First-principles data

| Crystal | Space group | System | Theory | Remark | Result | expt. |
|---|---|---|---|---|---|---|
| zinc-blende CdTe | F-43m | +0.5% biaxial strain in the (001) plane | PET-OMat-S (machine-learned potential) | - | volume 36.5 Å³ per atom | unstrained CdTe (F-43m): volume 34.01 Å³/atom (diffraction) |
| KNbS2 | P63/mmc | - | DFT (PBEsol) | - | elastic constant C33 165.8 GPa; elastic constant C44 45.68 GPa; Poisson's ratio (Hill average) 0.237; longitudinal speed of sound in a polycrystal 5.903 km/s; transverse speed of sound in a polycrystal 3.467 km/s; elastic Debye temperature 424.9 K | - |
| Cu3Au-type PtCu3 | - | at 12 GPa | DFT (PBEsol) | doubtful | density of states within about 0.2 eV of the Fermi level 0.474 states/eV per atom; mean Fermi velocity 5.106 10⁵ m/s | - |
| Y2ScInN4 | R-3m | - | DFT (PBE) | - | hole mass (harmonic mean over directions) 0.567 m_e | - |
| AlB2-type zirconium diboride | - | at 10 GPa | DFT (PBEsol) | - | density of states within about 0.2 eV of the Fermi level 0.099 states/eV per atom; shear modulus (Hill average) 265.8 GPa; Young's modulus (Hill average) 610.3 GPa; elastic constant C11 650.0 GPa; elastic constant C12 75.76 GPa; elastic constant C13 160.7 GPa | ZrB2 (P6/mmm) at ambient pressure: shear modulus 220 GPa (ceramic), Young's modulus 500 GPa (298 K, common value for TiB2, ZrB2 and HfB2); ZrB2 (hexagonal, P6/mmm) at ambient pressure: C11 568 GPa, C12 57 GPa, C13 121 GPa |
| TiMoN | R3m | - | DFT (PBEsol) | without LO-TO splitting | highest zone-center phonon 601 cm⁻¹ | - |
| cubic barium chloride | Fm-3m | - | optB88-vdW | - | hole mass (harmonic mean over directions) 1.186 m_e | - |
| cubic BAs | F-43m | - | DFT (PBEsol) | without LO-TO splitting | highest zone-center phonon 693 cm⁻¹ | highest zone-centre phonon 698 cm⁻¹ (zinc blende, single crystal, 294 K, Raman spectroscopy) |
| TiCoAg2 | P4mm | - | DFT (PBEsol) | without LO-TO splitting | highest zone-center phonon 277 cm⁻¹ | - |
| GaAlN2 | R-3m | - | DFT (PBEsol) | - | elastic constant C33 591.6 GPa; elastic constant C44 154.8 GPa; Poisson's ratio (Hill average) 0.206; longitudinal speed of sound in a polycrystal 9.147 km/s; transverse speed of sound in a polycrystal 5.565 km/s; elastic Debye temperature 884.9 K | - |
| face-centered cubic ruthenium | - | - | PW91 | - | density of states within about 0.4 eV of the Fermi level 1.071 states/eV per atom | - |
| CdCl2-type cadmium bromide | R-3m | +1.5% uniaxial strain along [11-20] | DFT-LDA | - | volume 27.1 Å³ per atom | - |
| ZnSiN2 | R3m | - | DFT (PBE) | - | lowest optical phonon at the zone centre (negative if imaginary) 182.0 cm⁻¹ | - |
| NbRe2 | I4/mmm | - | PBE+SOC | - | density of states within about 0.2 eV of the Fermi level 0.772 states/eV per atom; mean Fermi velocity 5.979 10⁵ m/s | - |
| ScPd | Pm-3m | - | PET-OMAD-S (machine-learned potential) | - | bulk modulus 113 GPa | - |
| HgH2 (mercury dihydride) | P42/mnm | - | HSE03 | - | calculated band gap 2.32 eV | - |